Simulation summary

At the PBE+D3(BJ) level, trigonal Te in P3₂21 (+1% [11̄00] uniaxial strain) (remark: doubtful) shows a mean nearest-neighbor separation of 2.911 Å, a minimum first-shell distance around Te of 2.910 Å and a largest Te–ligand distance in the first coordination shell of 2.913 Å.
According to MACE-MPA-0 (machine-learned potential), Zr₂Ir₃Pt₃B₂ in P4mm (remark: doubtful: it relaxed to a cell whose proportions differ from the given one's by over 8%) has an E_form of -0.59 eV atom⁻¹.
At the PBEsol level, a sheet of GeSb2Se2Te2 (remark: doubtful) shows a conduction band minimum below the vacuum level of 5.25 eV.
At the PBE level, selenospinel CuRh₂Se₄ (biaxially strained by -0.5% in the (110) plane) (remark: doubtful: the average over energy may be far from the value at the Fermi level itself, and can even change the other way) shows a density of states within about 0.4 eV of the Fermi energy of 0.442 states/eV per atom.
At the PBE+D3(BJ) level, IrTe₂ in P3̄m1 (biaxially strained by +2% in the (0001) plane) shows a theoretical electronic band gap of 0.00 eV. When unstrained IrTe2 (C2/m) is measured, the band gap is 0 eV (a metal, no gap).
According to PBEsol, HfZrCN in Pm has an E_form of -1.52 eV atom⁻¹.
According to r²SCAN, Nb2CN in C2/m has a density of states within about 0.2 eV of the Fermi energy of 0.334 states/eV per atom.
At the CHGNet 0.3.0 (machine-learned potential) level, WC-type WN (biaxially strained by +2% in the (0001) plane) (remark: without LO-TO splitting) shows a top zone-centre optical mode of 342 1/cm.
According to PBE, Sr₂MoReO₆ in Fm3̄m has a density of states within about 0.2 eV of the Fermi energy of 0.340 states/eV per atom.
According to PW91, ScGaN₂ in P3m1 has a theoretical direct band gap of 2.247 eV.
According to Stillinger-Weber (force field), Hg3ZnSe2TeS in Pm (+2% biaxial strain in the (001) plane, other dimensions held) has an E_strain of 8.580 meV per atom and an average in-plane stress (σ_xx + σ_yy)/2 (tensile > 0) of 2.444 GPa.
At the LAK level, CoNiRhAl in I4̄m2 (remark: doubtful: it includes the strain energy of another functional's geometry) shows an E_form of -0.32 eV atom⁻¹.
According to PET-OMat-S (machine-learned potential), TiGaO3 in R3c has an atomic volume of 10.6 Å^3/atom.
At the revPBE level, c-Si shows a theoretical direct band gap of 2.548 eV. In the lab, it shows a smallest direct gap of 3.5 eV (approximate value).
At the MACE-MPA-0 (machine-learned potential) level, CdZnS₂ in R3m shows a single-crystal elastic constant C44 of 18.02 GPa, a ν (Hill average) of 0.333, a longitudinal wave speed c_L in a polycrystal of 4.444 km s⁻¹, a polycrystalline transverse sound velocity of 2.223 km s⁻¹ and an elastic Debye temperature θ_D of 260.5 K.
According to PBE, rock-salt KF (biaxially strained by +3.6% in the (111) plane) has an atomic volume of 20.7 Å^3/atom. Experiment gives unstrained KF (Fm-3m) a volume of 19.11 Å³/atom (diffraction).
At the r²SCAN level, InGa₃O₆ in R3 (biaxially strained by -0.8% in the (0001) plane) shows a theoretical direct band gap of 3.017 eV. As measured, In0.5Ga1.5O3 (alloy, monoclinic beta-Ga2O3 type (dominant), C2/m) has a band gap of 4.55 eV (film).
At the PBE level, Fe in Im3̄m (+1.6% biaxial (001) strain at constant perpendicular cell length) shows a magnetic moment per atom of 2.13 μ_B/atom. Experimentally, unstrained Fe (Im-3m) has a saturation moment per atom of 2.218 μB.
At the LAK level, ZnAl2GeO6 in P-6m2 (at 3 GPa) shows a theoretical electronic band gap of 0.00 eV.
At the r²SCAN level, Ga₂Al₃Sb₅ in Imm2 (-2.25% biaxial (100) strain at constant perpendicular cell length) (remark: doubtful) shows an average electron effective mass of 0.17 m_e.
At the PBEsol level, Cd₃SeTe₂ in Immm shows an atomic volume of 25.5 Å^3/atom.
According to PBE+D3(BJ), In3Ag5O4 in C2/m (remark: doubtful: it includes the strain energy of another functional's geometry) has an E_form of -0.16 eV atom⁻¹.
According to PBEsol, Cu₂GaAlO₄ in P3̄m1 (-0.5% [112̄0] uniaxial strain) (remark: doubtful) has a hole effective mass (harmonic mean over directions) of 2.235 m_e.
According to rev-vdW-DF2, Ge₂As₂Te₅ in P3̄m1 (+0.5% [112̄0] uniaxial strain) has an E_strain of 0.140 meV per atom and a uniaxial stress (tension positive) of 0.327 GPa.